Computed values

At the r2SCAN+rVV10 level, Cs2TeF6 (Fm-3m) shows a computed band gap Eg of 4.51 eV. According to GW (G0W0 from r2SCAN), CaGa2As2 (R-3m) has a computed band gap Eg of 0.59 eV. According to PBEsol, Li2AuN (F-43m) has a computed band gap Eg of 0.00 eV. At the G0W0 with spin-orbit coupling level, LiBi2NbO6 (R3) shows a computed band gap Eg of 3.95 eV. According to HSE06, SrBe3O4 (P-62c) has a computed band gap Eg of 5.73 eV. At the r2SCAN level, KNb2B2O2 (R-3m) shows a computed band gap Eg of 0.00 eV. At the r2SCAN+rVV10 level, U3Fe3Sb4 (I-43d) shows a computed band gap Eg of 0.00 eV. At the an optimally tuned hybrid with spin-orbit coupling level, CaZn2N2 (P-3m1) shows a computed band gap Eg of 1.82 eV. Experimentally, it has a band gap of 1.98 eV (trigonal, isostructural to CaMg2N2, ceramic, 10 K, photoluminescence).